formula	symmetry	system	theory	volume [Å³ per atom]	experiment
α-Mg	-	-	DFT-PBEsol	22.5	volume = 23.79 Å³/atom (diffraction)
TiZrBa₂O₆	No. 123	+1.5% [110] uniaxial strain	revTPSS	14.0	-
AgPtCu2Al8	C222	-	DFT-PBE	16.1	-
Nb₂Ta₃C₅	No. 166	+2% [112̄0] uniaxial strain	DFT-PBEsol	11.1	-